DFT results

Q: What does r²SCAN+D3(BJ) give for C₂₆H₂₆Br₂N₂S₃ [P1̄] (remark: doubtful)?
A: The harmonic average of the effective mass of holes over crystal directions is 8.062 mₑ.

Q: What does GGA-PBEsol give for CrNbF6 [P4/mmm] (spins ferromagnetic)?
A: The ΔHf is -2.63 eV per atom.

Q: What does r²SCAN give for a 2D form of PbFI?
A: The ionisation energy is 6.87 eV.

Task: estimate the LDA result for Al₄GeSb₂Se [I4̄2m].
Answer: ΔHf -0.22 eV per atom

Q: What does r²SCAN give for In₃Ni₂ [P3̄m1] (+0.75% uniaxial strain along [11-20])?
A: The electronic DOS in a window of about ±0.2 eV centered on the Fermi energy is 0.318 states/eV per atom, the E(ε) − E(0) is 0.405 meV per atom and the tension-positive uniaxial stress is 0.956 GPa.

Q: What does GGA-PBEsol give for Li3AcSb2 [P-3m1]?
A: The ΔHf is -0.88 eV per atom.

Q: What does PET-MAD-S 1.6 (machine-learned potential) give for ordered ZnS₀.₅Se₀.₅ [R3m] (at 1.5 GPa)?
A: The mean atomic volume is 20.7 Å³/atom.

Q: What does GGA-PBEsol give for a sheet of WReSe4?
A: The work function is 4.31 eV.

Task: estimate the DD-RSH-CAM result for Ge2HCl5 [P21/c].
Answer: theoretical band-gap energy 7.40 eV

Task: estimate the SOGGA result for InAg₂Br₅ [Cmcm] (remark: doubtful: it includes the strain energy of another functional's geometry).
Answer: ΔHf -0.62 eV per atom

Q: What does r²SCAN give for ordered Bi₂S₀.₅Se₂.₅ [C2/m]?
A: The ΔHf is -0.35 eV per atom.

Q: What does MACE-MPA-0 (machine-learned potential) give for MnNi2Al3 [P4/mmm]?
A: The C44 is 116.6 GPa, the Hill-averaged Poisson ratio is 0.300, the longitudinal acoustic velocity (polycrystalline average) is 6.091 km s⁻¹, the transverse acoustic velocity vT in polycrystalline form is 3.256 km s⁻¹ and the θD^el is 468.3 K.

Q: What does PBEsol+SOC give for NiPdCo₂Fe₆ [P4mm]?
A: The electronic DOS in a window of about ±0.2 eV centered on the Fermi energy is 0.842 states/eV per atom, the maximum site-projected spin moment is 2.888 μB and the maximum absolute site-resolved orbital moment m_orb is 0.074 μB.

Task: estimate the GGA-PBEsol result for Co₄HfSc₃ [Pmmm] (+0.75% biaxial strain in the (001) plane).
Answer: electronic DOS in a window of about ±0.2 eV centered on the Fermi energy 0.514 states/eV per atom, near-EF spin polarization 33.65 %, maximum site-projected spin moment 0.498 μB, E(ε) − E(0) 0.993 meV per atom and avg. in-plane stress (+ = tension) 1.749 GPa

Task: estimate the PET-OMAD-S (machine-learned potential) result for Mo₃GeSi₅ [I4mm] (+1% biaxial strain in the (110) plane).
Answer: mean atomic volume 13.7 Å³/atom

Q: What does HSE06 give for Sn₂Ir₂Mg [P4/nmm]?
A: The theoretical band-gap energy is 0.00 eV.

Task: estimate the r²SCAN result for Sc₅Ge₃ [P6₃/mcm].
Answer: density ρ 4.553 g/cm3, mean distance to the closest neighbouring atom 2.759 Å, length of lattice vector a 7.943 Å, unit cell dimension c 5.909 Å and average Ge-site bond length (11 nearest neighbors) 2.999 Å
In the lab, Sc5Ge3 (P63/mcm) shows a = 7.94, c = 5.88 Å (hexagonal).

Task: estimate the r²SCAN result for TiPt2 [I41/amd].
Answer: electronic DOS in a window of about ±0.4 eV centered on the Fermi energy 0.890 states/eV per atom

Q: What does PET-OMat-S (machine-learned potential) give for Ti2TaMoCu2 [P4mm]?
A: The C44 is 45.49 GPa, the Hill-averaged Poisson ratio is 0.338, the longitudinal acoustic velocity (polycrystalline average) is 4.985 km s⁻¹, the transverse acoustic velocity vT in polycrystalline form is 2.465 km s⁻¹ and the θD^el is 332.7 K.

Task: estimate the optPBE-vdW result for delafossite InAgO₂.
Answer: compression modulus 108 GPa

Task: estimate the HSE06 result for LaLi₂NaP₂ [P3̄m1].
Answer: theoretical band-gap energy 1.22 eV

Task: estimate the PET-MAD-S 1.6 (machine-learned potential) result for AlWTi₂ [P4/mmm].
Answer: mean atomic volume 16.1 Å³/atom

Task: estimate the r²SCAN result for Cu₄BaP₂ [R3̄m].
Answer: mean atomic volume 16.6 Å³/atom

Task: estimate the r²SCAN+D3(BJ) result for Zr3Se5Te [R3] (-4.5% biaxial strain in the (0001) plane).
Answer: electronic DOS in a window of about ±0.2 eV centered on the Fermi energy 0.112 states/eV per atom, E(ε) − E(0) 46.74 meV per atom and avg. in-plane stress (+ = tension) -6.450 GPa

Q: What does PET-OMat-S (machine-learned potential) give for Ga5AlP4Sb2 [Pmm2]?
A: The θD^el is 346.4 K.

Q: What does r²SCAN give for Zr2GeAs3 [P-4m2]?
A: The mean atomic volume is 19.1 Å³/atom.

Task: estimate the GGA-PBEsol result for Ni₈Fe₃Mn [Fmmm] (+3% shear strain between [001] and [010]).
Answer: mean distance to the closest neighbouring atom 2.432 Å, shortest Mn–neighbor distance in the first coordination shell 2.459 Å and distance from manganese to the furthest atom in its first coordination sphere 2.564 Å

Q: What does LDA give for Ga₃Rh₂Fe [P4/mmm]?
A: The ΔHf is -0.56 eV per atom.

Q: What does PET-MAD-S 1.6+D3(BJ) (machine-learned potential) give for C₈H₆Br₂N₂ [Pca2₁]?
A: The VRH shear modulus G is 4.48 GPa, the Young's modulus (Voigt–Reuss–Hill average) is 11.55 GPa and the Hill-averaged Poisson ratio is 0.288.

Q: What does GGA-PBEsol give for FeB-type MnB [Pnma]?
A: The mean atomic volume is 8.1 Å³/atom.
When it is measured, the volume is 8.58 Å³/atom (diffraction).

Q: What does r²SCAN give for BiRuCa₂O₆ [C2/m]?
A: The ΔHf is -2.04 eV per atom.

Task: estimate the HSE06 result for Sr4Hf3O10 [I4/mmm] (at 10 GPa).
Answer: theoretical minimum direct energy gap 5.556 eV